First-principles data

MoRuSe2Te2 in P2/m, at 4 GPa
functional: LDA
electronic density of states near the Fermi level (within about 0.2 eV): 0.436 states/eV per atom

RuSe2 in P4_2/mnm
functional: LDA (VWN)
theoretical bandgap: 0.00 eV
measured: RuSe2 (Pa-3): optical gap = 1.0 eV (300 K, direct)

Hf2Ti2VN5 in C2/m
functional: MACE-MPA-0 (machine-learned potential)
volume per atom: 10.4 Å³ per atom

InGa2As3 in P3m1
functional: PBEsol+D4
volume per atom: 24.0 Å³ per atom

Cd2Ti2P3Cl3 in C2/m, at 6 GPa
functional: PBE+D3(BJ)
volume per atom: 18.1 Å³ per atom

YPb2NbO6 in P4/mmm
functional: PBEsol
E_form: -2.19 eV/atom

SnSTe in R3m, on the lattice of MoSTe
functional: HSEsol
theoretical bandgap: 0.00 eV

ordered Sc0.8In0.2N in Immm, +1.2% uniaxial strain along [001]
functional: PBEsol
harmonic mean of the directional hole effective masses: 0.462 m_e
strain-induced change in total energy: 1.680 meV per atom
σ (uniaxial, tension positive): 4.062 GPa

zinc-blende CdS, at 4 GPa
functional: PBEsol
theoretical minimum vertical band gap: 1.081 eV
measured: CdS (sphalerite, F-43m) at ambient pressure: band gap = 2.42 eV (298 K)

GeC in P63/mmc
functional: LDA
volume per atom: 15.3 Å³ per atom

WSSe in P3m1, +1.5% uniaxial strain along [11-20]
functional: GFN1-xTB (tight binding)
theoretical minimum vertical band gap: 1.260 eV
measured: WSSe (alloy, P63/mmc): optical gap = 1.77 eV (1 layer, micro-photoluminescence peak)

LuTaO4 in Cmmm
functional: PBEsol
remark: doubtful
electron effective mass m*: 0.88 m_e

Si2GeO6 in C222, +0.8% biaxial strain in the (001) plane
functional: PBEsol
volume per atom: 14.7 Å³ per atom

alpha-quartz-type FePO4 in P3_121, -0.5% biaxial strain in the (11-20) plane
functional: PBE0
remark: not the ground state
net magnetic moment μ: 0.83 μ_B/atom

Al2NP in R3m
functional: PBEsol
volume per atom: 14.9 Å³ per atom

LuAuSn in F-43m
functional: PBEsol
minimum optical phonon frequency ω_min at the Γ point (imaginary modes negative): 132.3 cm⁻¹

ordered PbS0.5Se0.5 in R-3m, +4.5% shear strain between [1-100] and [0001]
functional: PBE
minimum optical phonon frequency ω_min at the Γ point (imaginary modes negative): -31.35 cm⁻¹

Bi2O3 in Fd-3m
functional: r2SCAN+D3(BJ)
mass density: 8.848 g cm⁻³
average nearest-neighbor distance ⟨dNN⟩: 2.117 Å
unit-cell edge length a: 11.19 Å
average nearest-neighbor distance at the 3-coordinate Bi site: 2.117 Å
measured: Bi2O3 (α (bismite), P21/c): density = 9.371 g/cm³ (298 K, X-ray density)

beta-Co
functional: SCAN
volume per atom: 10.7 Å³ per atom
measured: volume = 11.13 Å³/atom (diffraction)

LiCr2InF8 in I422, +1.2% biaxial strain in the (001) plane
functional: LDA+U
largest local magnetic moment (spin contribution): 3.776 μ_B

Rb2PdC2 in P-3m1
functional: PBE
volume per atom: 27.3 Å³ per atom
measured: volume = 26.30 Å³/atom (diffraction)

Ti3SnO8 in C2/m, +2.4% biaxial strain in the (001) plane
functional: GFN1-xTB (tight binding)
theoretical minimum vertical band gap: 1.408 eV

Ga2SeS, sheet
functional: PBE
average nearest-neighbor distance ⟨dNN⟩: 2.428 Å
vertical distance between the top and bottom atoms: 4.730 Å
unit-cell edge length a: 3.720 Å
average nearest-neighbor distance at the 4-coordinate Ga site: 2.439 Å

B2NAs in P-4m2, -0.5% biaxial strain in the (110) plane
functional: GFN1-xTB (tight binding)
remark: without LO-TO splitting
highest phonon wavenumber at q = 0 (without LO–TO splitting): 860 cm⁻¹

WMn2Sn in Fm-3m, +3.6% biaxial strain in the (001) plane
functional: PBE
remark: doubtful
electronic density of states near the Fermi level (within about 0.2 eV): 0.368 states/eV per atom

MoSi3C4 in P3m1
functional: MACE-MPA-0 (machine-learned potential)
second-order elastic constant C44: 76.78 GPa
Poisson's ratio νH in the Hill approximation: 0.268
speed of sound (longitudinal, polycrystalline): 8.695 km/s
vt (polycrystal): 4.897 km/s
ΘD (elastic): 728.1 K

Mg2Zn3O5 in Cm, -1% biaxial strain in the (001) plane
functional: PBE
electron effective mass m*: 0.24 m_e

Ba2LaSbO6 in R-3, +1% biaxial strain in the (0001) plane
functional: PET-OMat-S (machine-learned potential)
minimum optical phonon frequency ω_min at the Γ point (imaginary modes negative): 50.08 cm⁻¹

In2GaAl2As5 in Imm2
functional: HSE06@PBE
theoretical bandgap: 1.29 eV

TaSe2, freestanding sheet
functional: PBEsol
electronic density of states near the Fermi level (within about 0.2 eV): 0.594 states/eV per atom

MnSnTa2O8 in C2/m
functional: PBE
net magnetic moment μ: 0.42 μ_B/atom

L10-ordered MnGa, spins ferromagnetic
functional: PBE
electronic density of states near the Fermi level (within about 0.4 eV): 0.504 states/eV per atom
spin polarization ratio near the Fermi energy: -30.46 %
largest local magnetic moment (spin contribution): 2.429 μ_B